Simulation summary

With MACE-MPA-0 (machine-learned potential), we obtain for IrAl (P3m1, No. 156) a volume of 14 Å³/atom. Calculations on BaSnN2C2S2Cl2 (Pm, No. 6) (+1.6% biaxial strain in the (001) plane) with PBEsol yield a volume of 22 Å³/atom. Calculations on rock-salt PbSe (Fm-3m) (-0.8% biaxial strain in the (001) plane) with PBE yield a volume of 30 Å³/atom. Experiment gives unstrained PbSe (Fm-3m) a volume of 28.67 Å³/atom (298 K, diffraction). With PET-OMAD-S (machine-learned potential), we obtain for InAl5P6 (Cm, No. 8) (-3% uniaxial strain along [010]) a volume of 21 Å³/atom. With PBEsol, we obtain for LaRu3Si2 (P6/mmm, No. 191) (started as P6/mmm) a volume of 16 Å³/atom. Experimentally, LaRu3Si2 (P63/m) has a volume of 16.55 Å³/atom (diffraction). Calculations on cubic Cs2AgInBr6 with PBE+D3 yield a volume of 35 Å³/atom. Calculations on B2 MgAg (at 4 GPa) with PBEsol yield a volume of 17 Å³/atom. Experiment gives MgAg (Pm-3m) at ambient pressure a volume of 16.85 Å³/atom (diffraction). Calculations on KLaTi2O6 (I-42m) (+2% uniaxial strain along [001]) with PET-OMat-S (machine-learned potential) yield a volume of 12 Å³/atom. With PET-OMat-S (machine-learned potential), we obtain for Na3NbSe4 (I-43m, No. 217) a volume of 27 Å³/atom. Calculations on face-centered cubic Ru with r²SCAN yield a volume of 14 Å³/atom. Measurements on Ru (P63/mmc) find a volume of 13.57 Å³/atom (diffraction). Calculations on Ca3BiTaO7 (I4mm, No. 107) with PET-MAD-S 1.6+D3(BJ) (machine-learned potential) yield a volume of 16 Å³/atom. With PBE+D3(BJ), we obtain for InGaSSe (P-6m2, No. 187) a volume of 25 Å³/atom.